compound & space group & system & experimental value & theory & remark & result \\
\hline
BaCaZr2O6 & P4/mmm & - & - & PET-OMat-S (machine-learned potential) & - & volume 15 A^3/atom \\
tetragonal BaTiO3 & P4mm & -1.2% uniaxial strain along [001] & unstrained BaTiO3 (P4mm): volume = 12.86 Å³/atom (diffraction) & SevenNet-0+D3(BJ) (machine-learned potential) & - & volume 13 A^3/atom \\
AgCuIn2Se4 & Ama2 & - & - & PET-OMat-S (machine-learned potential) & - & volume 27 A^3/atom \\
ZnTe & - & +3% equibiaxial strain in (001) & - & GGA-PBEsol & - & lowest zone-center optical phonon frequency (negative if imaginary) 176.4 cm-1 \\
SnGeO4 & I-4m2 & - & - & MACE-MPA-0 (machine-learned potential) & - & c44 57.33 GPa; polycrystalline Poisson's ratio ν (Hill average) 0.317; polycrystalline longitudinal elastic wave velocity v_l 6.416 km/s; isotropic aggregate V_S 3.323 km/s; Debye temperature from elastic wave velocities 475.6 K \\
monoclinic Nb6C5 & C2/m & +4.5% equibiaxial strain in (010) & unstrained Nb6C5 (C2/m): volume = 12.00 Å³/atom (diffraction) & PET-OMat-S (machine-learned potential) & - & volume 13 A^3/atom \\
Cr4HfVC4 & C2/m & - & - & GGA-PBE & - & total magnetic moment per atom 0.1 μ_B/atom \\
SiC & P-6m2 & - & - & DFT-LDA & - & average DOS within approximately ±0.2 eV of the Fermi level 0.286 states/eV per atom; ⟨v_F⟩ 10.71 10⁵ m/s \\
InAlGa2N3P & Pm & -3% equibiaxial strain in (001) & - & WC & - & calculated E_g 0.0 eV \\
ZrPt3Si3Ge & Pm & - & - & PET-OMAD-S (machine-learned potential) & - & formation enthalpy -0.6 eV atom⁻¹ \\
Si2GeSn & P-4m2 & +1.5% equibiaxial strain in (001) & - & MACE-MPA-0 (machine-learned potential) & - & strain energy 3.043 meV/atom; direction-averaged in-plane stress σ_ip (positive for tension) 1.299 GPa \\
MnFe2Co & R-3m & +2% uniaxial strain along [11-20] & - & GGA-PBE & doubtful & volume 11 A^3/atom \\